Calculated properties

[SevenNet-l3i5 (machine-learned potential)] MgSiO₃ in C2/m, no. 12: volume = 10.3 Å³/atom; vs lab value: MgSiO3 (Pbca): volume 10.42 Å³/atom (diffraction)
[PBE+D3(BJ)] HfZrPt₂Se₈ in C2/m, no. 12: volume = 22.3 Å³/atom
[DFT (PBE)] TiWGa₆ in C2/m, no. 12: volume = 15.6 Å³/atom
[DFT (PBEsol)] Au₃CuSn₄ in C2/m, no. 12: volume = 21.4 Å³/atom